{"formula": "InWTaC", "sg": "P6̄m2", "xc": "r2SCAN meta-GGA", "volume [Å³ per atom]": 15.1}
{"formula": "Sr2ZnO2ClBr", "sg": "I4mm", "xc": "DFT (PBEsol)", "volume [Å³ per atom]": 18.6}
{"formula": "GaBNP", "sg": "Pmc2₁", "xc": "HSE12", "volume [Å³ per atom]": 11.7}
{"formula": "Si₃GeN₄O₂", "sg": "P1", "xc": "r2SCAN meta-GGA", "volume [Å³ per atom]": 11.7}
{"formula": "Zn₂HgCdTe₄", "sg": "P4̄2m", "xc": "Stillinger-Weber (force field)", "volume [Å³ per atom]": 31.0}
{"formula": "SiGe", "sg": "P4̄m2", "xc": "DFT (PBEsol)", "volume [Å³ per atom]": 21.3}
{"formula": "Al₃CuSc₃Ge₂", "sg": "P6̄2m", "xc": "DFT (PBEsol)", "volume [Å³ per atom]": 16.9}
{"formula": "AgPtTi₄", "sg": "Cmmm", "xc": "HISS+SOC", "volume [Å³ per atom]": 16.2}
{"formula": "Ga₂C", "sg": "P6₃/mmc", "xc": "TM", "volume [Å³ per atom]": 13.4}
{"formula": "MoWS₄", "sg": "P6̄m2", "case": "under uniaxial strain of -1% in the [112̄0] direction", "xc": "GFN1-xTB (tight binding)", "remark": "doubtful: it relaxed to a cell whose proportions differ from the given one's by over 8%", "volume [Å³ per atom]": 17.2}
{"formula": "RuAsSe", "sg": "P2₁/c", "xc": "rev-vdW-DF2", "volume [Å³ per atom]": 18.2}
{"formula": "Pt₂RuZr₃", "sg": "P4/mmm", "xc": "r²SCAN+D3(BJ)+SOC", "volume [Å³ per atom]": 18.0}
{"formula": "SnPb₂Se₂Te", "sg": "P3̄m1", "case": "+3% (101̄0) biaxial strain", "xc": "SevenNet-0 (machine-learned potential)", "volume [Å³ per atom]": 31.8}
{"formula": "Cd₃Co₂FeRh₃Sc₃", "sg": "Imm2", "xc": "PET-OMat-S (machine-learned potential)", "volume [Å³ per atom]": 16.3}
{"formula": "TaLuN₂O", "sg": "Pmc2₁", "xc": "r2SCAN meta-GGA", "volume [Å³ per atom]": 12.4}
{"formula": "wurtzite magnesium telluride", "case": "-0.75% (0001) biaxial strain", "measured": "unstrained MgTe (P63mc): volume 33.00 Å³/atom (diffraction)", "xc": "HSE06 hybrid DFT", "volume [Å³ per atom]": 33.4}
{"formula": "Mn₂CaSb₂", "sg": "P2₁/m", "xc": "PET-OMat-S (machine-learned potential)", "remark": "doubtful: it relaxed to a cell whose proportions differ from the given one's by over 8%", "volume [Å³ per atom]": 22.8}
{"formula": "silver aluminum selenide", "sg": "P3m1", "measured": "AgAlSe2 (I-42d): volume 23.83 Å³/atom (diffraction)", "xc": "OFR2", "volume [Å³ per atom]": 21.0}
{"formula": "HgCdTe₂", "sg": "P4̄m2", "case": "m/n superlattice, m = 3, n = 3", "xc": "r²SCAN+D3(BJ)+SOC", "volume [Å³ per atom]": 34.5}
{"formula": "Al₃Ni₆Ti₂Ta", "sg": "Immm", "xc": "HSE06 hybrid DFT", "volume [Å³ per atom]": 12.7}
{"formula": "Mg2ZrTiO6", "sg": "C2/m", "xc": "r²SCAN+D3(BJ)-ATM", "volume [Å³ per atom]": 10.9}
{"formula": "CTi₂", "sg": "P3̄m1", "xc": "MACE-MPA-0 (machine-learned potential)", "volume [Å³ per atom]": 13.3}
{"formula": "double perovskite MgBa₂TeO₆", "xc": "PET-OMAD-S (machine-learned potential)", "volume [Å³ per atom]": 13.7}
{"formula": "InAl₃As₄", "sg": "P4̄3m", "case": "at 1.5 GPa", "xc": "r2SCAN meta-GGA", "volume [Å³ per atom]": 23.7}
{"formula": "CaMg2CdO4", "sg": "Cmmm", "xc": "DFT (PBEsol)", "volume [Å³ per atom]": 11.6}
{"formula": "molybdenum dinitride", "sg": "P6̄m2", "case": "+0.75% (0001) biaxial strain", "xc": "r2SCAN meta-GGA", "volume [Å³ per atom]": 9.6}
{"formula": "GaMnGe", "sg": "P4/nmm", "case": "under uniaxial strain of -0.8% in the [100] direction", "xc": "HSE06 hybrid DFT", "volume [Å³ per atom]": 17.2}
{"formula": "Zr₄Ti", "sg": "R3̄m", "xc": "PET-OMat-S (machine-learned potential)", "volume [Å³ per atom]": 21.8}
{"formula": "Rb2SF4Br2", "sg": "I4/mmm", "xc": "DFT-LDA", "volume [Å³ per atom]": 22.6}
{"formula": "HfRhPtAl", "sg": "I-4m2", "xc": "PET-OMat-S (machine-learned potential)", "volume [Å³ per atom]": 16.0}
{"formula": "V₂CGe", "sg": "R3̄m", "xc": "SevenNet-0 (machine-learned potential)", "volume [Å³ per atom]": 12.0}
{"formula": "ScNbSn", "sg": "P4/nmm", "xc": "r²SCAN+rVV10", "volume [Å³ per atom]": 21.4}